Calculated properties

DFT-r2SCAN predicts that Ba2MgInZn2Ga4 (C222) ((001) biaxial strain, ε∥ = -1.5%, ε⊥ = 0) has a lowest optical phonon at the zone centre (negative if imaginary) of 57.56 cm⁻¹.
PET-OMAD-S (machine-learned potential) gives the Ba-Ca-Zn compound BaCaZn (P4/nmm) a lowest optical phonon at the zone centre (negative if imaginary) of 32.28 cm⁻¹.
DFT-PBEsol gives Pb2Ge3C (Cm) (under 2 GPa) a lowest optical phonon at the zone centre (negative if imaginary) of 34.46 cm⁻¹.
DFT (LDA) predicts that MgY2In (Fm-3m) has a lowest optical phonon at the zone centre (negative if imaginary) of 130.9 cm⁻¹.
DFT-PBEsol predicts that MgZn2Se3 (P-4m2) has a lowest optical phonon at the zone centre (negative if imaginary) of 41.50 cm⁻¹, a mean electronic relative permittivity of 6.390, a mean lattice thermal conductivity at 300 K of 10.94 W/(m K), a lattice thermal conductivity across the c axis at 300 K of 12.36 W/(m K), a lattice thermal conductivity along the c axis at 300 K of 8.085 W/(m K) and a mean lattice thermal conductivity at 300 K with a single isotope of each element of 11.39 W/(m K). Experimentally, MgZn2Se3 (alloy, P63mc) has a thermal conductivity of 2.287 W/(m K) (295 K, photopyroelectric calorimetry).
DFT-r2SCAN predicts that rubidium zinc chloride (I4/mmm) (cell parameters taken from Rb2CdCl4) has a lowest optical phonon at the zone centre (negative if imaginary) of -77.74 cm⁻¹, a mean electronic relative permittivity of 2.578, a long-wavelength refractive index (mean over directions) of 1.606 and a birefringence (extraordinary less ordinary index) of -0.052.
DFT-PBEsol predicts that KBrCl2 (R-3m) (+1.5% shear strain between [1-100] and [0001]) has a lowest optical phonon at the zone centre (negative if imaginary) of 77.44 cm⁻¹, a mean electronic relative permittivity of 2.625 and a long-wavelength refractive index (mean over directions) of 1.620.
DFT-r2SCAN predicts that the La-Pd-Ni-Zn compound LaPdNiZn (R3m) has a lowest optical phonon at the zone centre (negative if imaginary) of 76.46 cm⁻¹.
DFT-PBEsol gives SrNiSi (strontium nickel silicide) (P4/nmm) ((001) in-plane biaxial strain of +1%) a lowest optical phonon at the zone centre (negative if imaginary) of 83.58 cm⁻¹.
WC gives ordered RbNa0.5Li0.5Se (P-4m2) a lowest optical phonon at the zone centre (negative if imaginary) of 60.33 cm⁻¹.
PET-OMat-S (machine-learned potential) gives HfTa3Cr8 (P-4m2) a lowest optical phonon at the zone centre (negative if imaginary) of 108.2 cm⁻¹.
DFT-r2SCAN gives h-TiAl2 (under +4.5% shear between [100] and [001]) a lowest optical phonon at the zone centre (negative if imaginary) of 224.0 cm⁻¹.